| Formula | Space group | Case | Method | Remark | Result | experimental value |
|---|---|---|---|---|---|---|
| Hf3ZrTi2N6 | Pm | +0.75% biaxial strain in the (001) plane | DFT-PBE | - | average DOS within approximately ±0.4 eV of the Fermi level 0.374 states/eV per atom; strain energy per atom 1.696 meV/atom; average in-plane stress (tensile positive) 3.307 GPa | - |
| CoPd5Cl2 | - | 2D slab | DFT-r2SCAN | - | average DOS within approximately ±0.2 eV of the Fermi level 0.728 states/eV per atom; near-EF spin polarization -55.86 %; largest on-site spin moment 2.451 μB | - |
| L10 PtNi | P4/mmm | at 16 GPa | DFT-r2SCAN | - | average DOS within approximately ±0.2 eV of the Fermi level 1.613 states/eV per atom | - |
| Cs2PdAuF6 | Fm-3m | - | DFT-PBE | - | formation enthalpy -1.76 eV/atom | - |
| In3AlN4 | Pm | -0.75% biaxial strain in the (100) plane | optB88-vdW | - | electron effective mass m* 0.08 mₑ | - |
| InBSb2 | R3m | - | PET-OMAD-S (machine-learned potential) | - | C44 25.32 GPa; Poisson's ratio νH in the Hill approximation 0.322; HV (empirical estimate) 3.412 GPa; polycrystalline P-wave velocity 3.756 km/s; S-wave velocity of the polycrystalline material 1.925 km/s; elastic Debye temperature θD 219.2 K | - |
| cubic caesium lead bromide | Pm-3m | - | PBE+D3 | - | cell volume per atom 41.7 Å^3/atom | volume 40.45 Å³/atom (diffraction) |
| Zn2TiGeO6 | R3 | - | rigid-ion Morse (force field) | - | C44 103.3 GPa; Poisson's ratio νH in the Hill approximation 0.279; polycrystalline P-wave velocity 7.925 km/s; S-wave velocity of the polycrystalline material 4.391 km/s; elastic Debye temperature θD 681.0 K | - |
| In8Te2Se3S3 | P3m1 | -1.6% uniaxial strain along [1-100] | PBE+D3(BJ) | - | mean transverse normal strain 0.433 % | - |
| ThInTe | P4/nmm | - | PET-OMat-S (machine-learned potential) | - | C44 31.89 GPa; Poisson's ratio νH in the Hill approximation 0.302; polycrystalline P-wave velocity 3.447 km/s; S-wave velocity of the polycrystalline material 1.837 km/s; elastic Debye temperature θD 196.4 K | - |
| Pr2O3 (dipraseodymium trioxide) | P-3m1 | +1% uniaxial strain along [0001], other dimensions held | DFT-PBEsol | - | mean NN distance 2.346 Å; smallest first-neighbour distance of oxygen 2.278 Å; maximum first-shell bond length around oxygen 2.615 Å | - |
| Ga2AlN3 | Immm | -2% uniaxial strain along [100] | DFT-PBEsol | - | maximum first-shell bond length around nitrogen 2.105 Å; mean transverse normal strain 0.418 % | - |
| Pd2CoNi | P3m1 | - | BLYP | - | average DOS within approximately ±0.2 eV of the Fermi level 1.214 states/eV per atom; average electron speed at the Fermi level 2.808 10⁵ m/s; near-EF spin polarization -69.47 %; largest on-site spin moment 1.866 μB | - |
| AlV | P-6m2 | +1.5% biaxial strain in the (0001) plane, other dimensions held | DFT-PBE | - | theoretical band gap 0.00 eV | - |
| GeC3Si6 | Cm | +1% biaxial strain in the (001) plane | DFT-PBEsol | - | cell volume per atom 14.3 Å^3/atom | - |
| AlNbAs2Cl2 | P2/m | at 4 GPa | PBE+D3(BJ) | - | theoretical band gap 0.00 eV | - |
| Ge2Si3 | Cm | -1% biaxial strain in the (010) plane | GFN1-xTB (tight binding) | - | strain energy per atom 2.202 meV/atom; average in-plane stress (tensile positive) -1.564 GPa | - |
| Ga4Sb3As | P-43m | - | DFT (LDA) | - | cell volume per atom 26.2 Å^3/atom | - |
| GaAlN2 | P3m1 | - | PBE0 | - | theoretical band gap 5.12 eV | - |
| FeTi | Pm-3m | - | EAM (force field) | - | polycrystalline P-wave velocity 5.930 km/s; S-wave velocity of the polycrystalline material 3.014 km/s; elastic Debye temperature θD 416.6 K | Debye temperature 529 K (CsCl type, Mossbauer lattice temperature from 78-295 K slope, bare Fe atom mass assumed, 57Fe Mossbauer recoil-free fraction) |
| HfZrN2 | P-3m1 | P-3m1 order with 25% unlike pairs | PET-OMat-S (machine-learned potential) | - | cell volume per atom 11.9 Å^3/atom | - |
| Fe12Ni8B6Sn3 | Fm-3m | - | DFT-PBE | - | largest on-site spin moment 1.960 μB | - |
| W2MoCrN4 | P-3m1 | -2% uniaxial strain along [0001] | DFT-r2SCAN | doubtful | strain energy per atom 8.378 meV/atom; uniaxial stress σ (positive in tension) -14.21 GPa | - |
| Sr2OI2 | Ibam | -0.5% biaxial strain in the (100) plane | DFT-PBE | - | maximum first-shell bond length around strontium 2.394 Å; perpendicular strain ε⊥ along the (100) normal 0.950 % | - |